DFT results

- K8SnPbI12 (P2/m): PET-OMat-S+D3(BJ) (machine-learned potential) formation energy from the elements -1.50 eV per atom
- MgZnTe2 (P3m1, #156), (11-20) face, film 8.9 angstroms in thickness: PET-MAD-S 1.6 (machine-learned potential) surface energy σ 0.31 J/m^2
- Ge, (001) face, 4.3 Å layer with hydrogen surface passivation: r2SCAN+D3(BJ) E_vac − E_VBM 5.59 eV
- monoclinic GaAlO3, (100) face, film 5.8 angstroms in thickness: DFT-LDA calculated minimum direct band gap 3.197 eV; vs lab value: GaAlO3 (alloy, R-3c): band gap 6.45 eV (film, XPS energy-loss onset)
- CdHgS2, slab cut parallel to the (11-20) plane, film thickness ~8 Å, {110}-oriented with respect to the parent cubic axes, Te in place of the outermost S: DFT-LDA EA 4.37 eV
- Li2AgSb (F-43m, #216): MACE-MPA-0 (machine-learned potential) volume per atom 18.1 Å^3/atom; vs lab value: volume 17.83 Å³/atom (diffraction)
- CoPtNi (P3m1, #156), Co_Pt^{0} center, 27-atom host supercell: GGA-PBEsol density of states within about 0.4 eV of the Fermi energy 1.208 states/eV per atom, spin polarization around the Fermi energy -63.80 %, total spin moment per cell 25.99 μ_B, maximum spin magnetic moment on a single atom 1.822 μ_B
- ZrSe2 (P21/c), As substituting for Se (4-fold site), 1 in 16: GGA-PBEsol substitution energy E_sub 1.67 eV
- Zr2CSi (Pmc2_1, #26): r2SCAN meta-GGA lattice constant a 3.416 Å, length of lattice vector b 5.066 Å, c-axis lattice parameter 6.780 Å
- hcp Ir (P63/mmc), (11-20) surface, 6.9 Å film: GGA-PBE mean NN distance 2.618 Å, height difference between the highest and lowest nuclei in the film 5.202 Å, shortest interatomic contact 2.604 Å
- ThPd (Pnma, #62), (001) face, film 5.8 angstroms in thickness: GGA-PBEsol work function 3.15 eV
- Zn3SiSe (P3m1, #156), 2D slab, 3 ML: r2SCAN+D3(BJ) mean NN distance 2.435 Å, thickness between the outermost atoms 17.86 Å, mean interlayer distance 6.960 Å
- InSc2N3, slab cut parallel to the (10-10) plane, ~11 Å thick ({211} of the parent cubic lattice): PBE+rVV10L EA 3.56 eV
- CaCN2 (C2/m, #12), V_C^{0} center, biaxially strained by -0.5% in the (0001) plane, cell of 32 atoms: GGA-PBEsol maximum spin magnetic moment on a single atom 0.489 μ_B
- WSBr (F-43m, #216), (001) face, film 5.0 angstroms in thickness: HSE06@PBE EA 3.58 eV
- NaLi3I4 (Pm-3m): SevenNet-0 (machine-learned potential) vt (polycrystal) 1.455 km s⁻¹, elastic Debye temperature θD 156.8 K
- Na3BS3 (C2/c, #15): r2SCAN meta-GGA hole effective mass (harmonic mean over directions) 1.881 mₑ
- In4TeSSe2 (Cm, #8), 2D slab, layer count 1: PBE+D4 calculated minimum direct band gap 1.301 eV
- Ca3MgF8 (Pm-3m, #221): PW91 (remark: doubtful: the cell and its end members may not have kept one structure) E_mix (ref. CaF2 and MgF2, both Fm-3m) 29.77 meV/atom
- CdHg3I8 (Pmm2, #25): DFT-LDA formation energy from the elements -0.73 eV per atom
- CoCO3 (R-3c, #167), Cu_Co center, sublattice concentration 1/8: GGA-PBE total spin moment per cell 3.905 μ_B, maximum spin magnetic moment on a single atom 2.627 μ_B
- double perovskite Ba2YNbO6, Y_Ba^{0} center, 30-atom supercell, referenced to the pure elements: GGA-PBEsol (remark: doubtful: it includes the strain energy of another functional's geometry) E_form 2.26 eV
- K2ZnCdO3 (P21): GGA-PBEsol volume per atom 16.4 Å^3/atom
- B2 PdCu (Pm-3m), (110) surface, 14.7 Å film: r2SCAN meta-GGA surface energy σ 1.63 J/m^2